{"compound": "delta′-Ti2N", "system": "(1 1 0)-oriented surface, 7.3 Å film", "method": "GGA-PBE", "density of states within about 0.2 eV of the Fermi level [states/eV per atom]": 0.934}
{"compound": "tetragonal HfZrGe2O8", "space_group": "I-4m2", "method": "MACE-MPA-0+D3(BJ) (machine-learned potential)", "elastic constant C44 [GPa]": 79.24, "highest zone-centre vibration of the computed cell [cm⁻¹]": 868.3, "Poisson's ratio (Hill average)": 0.329, "longitudinal speed of sound in a polycrystal [km/s]": 6.988, "transverse speed of sound in a polycrystal [km/s]": 3.529, "elastic Debye temperature [K]": 516.4}
{"compound": "wurtzite CdS", "space_group": "P63mc", "system": "(11-20) surface, 8.4 Å film", "expt.": "CdS (P63mc): ionisation energy 7.26 eV (photoemission)", "method": "GGA-PBE", "ionization potential [eV]": 6.12}
{"compound": "monoclinic Ge4SSeTe2", "space_group": "Pm", "system": "neutral germanium-site vacancy (V_Ge) (next to 1 Se and 2 Te), 32-atom cell", "method": "rVV10", "mean outward shift of the defect site's first shell of neighbours [Å]": 0.490, "largest shift of a host atom [Å]": 1.197}